DFT results

In experiments on SrFe0.5Co0.5O3 (alloy, Pm-3m), the saturation moment per atom is 0.604 μB. LAK predicts that tetragonal Sr2FeCoO6 (P4/mmm, No. 123) has a net magnetic moment of 0.64 μB/atom.
Measurements on FeGe (B20, P213) find a saturation moment per atom of 0.5 μB (bulk, field-saturated helimagnet). LDA gives hexagonal FeGe (P6/mmm, No. 191) a net magnetic moment of 0.58 μB/atom.
HSE gives a 2D sheet of CrOF a net magnetic moment of 1.00 μB/atom.
AM05 predicts that tetragonal BaFe2PbO6 (P4/mmm, No. 123) (in the unit cell of SrFe2PbO6) has a net magnetic moment of 0.72 μB/atom.
In experiments on CrSb2 (I4/mcm), the saturation moment per atom is 0.4 μB (saturation moment). rSCAN gives CuAl2-type CrSb2 (I4/mcm, No. 140) (in the ferromagnetic phase) a net magnetic moment of 0.78 μB/atom.
PBE+U predicts that trigonal Ag14Fe2O9 (P-3, No. 147) has a net magnetic moment of 0.00 μB/atom.
vdW-DF-cx predicts that monoclinic MnNiP2S6 (C2, No. 5) has a net magnetic moment of 0.30 μB/atom.
PBE+U predicts that orthorhombic Y3NiO6 (Cmc21, No. 36) has a net magnetic moment of 0.30 μB/atom.
r²SCAN gives FeNbSe4 (P-6m2) (-1.2% biaxial strain in the (0001) plane) a net magnetic moment of 0.30 μB/atom.
GGA-PBE gives tetragonal FeCoB2 (I-4m2, No. 119) a net magnetic moment of 0.42 μB/atom.
LDA gives MnVO4 (Cmmm) a net magnetic moment of 0.45 μB/atom.
PBE+U predicts that Rb2Na3CrO4 (Ibam) has a net magnetic moment of 0.30 μB/atom.
GGA-PBEsol predicts that tetragonal PtFeCo3Ni3 (P4mm, No. 99) (-1.5% isotropic strain within the (001) plane) has a net magnetic moment of 1.26 μB/atom.
r²SCAN gives Fe5NiTe6 (P-3m1) a net magnetic moment of 1.03 μB/atom.
LDA gives orthorhombic Co4Ni3Cu (Pmmm, No. 47) (+1.5% [010] uniaxial strain) a net magnetic moment of 1.04 μB/atom.
As measured, unstrained VFe (CuZn type, Pm-3m) has a saturation moment per atom of 0.49 μB (0 K, ordered state). GGA-PBEsol predicts that cubic VFe (Pm-3m, No. 221) (-1% isotropic strain within the (001) plane) has a net magnetic moment of 0.38 μB/atom.
GGA-PBEsol predicts that trigonal MnTiPSb (P3m1, No. 156) (pressurized to 2 GPa) has a net magnetic moment of 0.68 μB/atom.
r²SCAN gives tetragonal VCr2O6 (P42/mnm, No. 136) a net magnetic moment of 0.56 μB/atom.
r²SCAN+rVV10 predicts that Lu2Ru3Fe3Si4 (P2/m) has a net magnetic moment of 0.47 μB/atom.
PBE+U gives monoclinic Li5Cr2Fe5O12 (C2, No. 5) a net magnetic moment of 0.54 μB/atom.
GGA-PBE predicts that orthorhombic Cs2MnFeS4 (Imm2, No. 44) (-3% biaxial strain in (001), no Poisson relaxation) (remark: not the ground state) has a net magnetic moment of 0.53 μB/atom.
GGA-PBEsol gives orthorhombic Fe2CoPtNi4 (Pmmm, No. 47) (sheared by +2.25% between the [100] and [010] axes) a net magnetic moment of 1.28 μB/atom.
AM05 predicts that tetragonal NiCo2CuAl2 (P-4m2, No. 115) has a net magnetic moment of 0.21 μB/atom.
PBE+U predicts that Gd3Pt4Al2Ge2 (Cmcm) has a net magnetic moment of 1.97 μB/atom.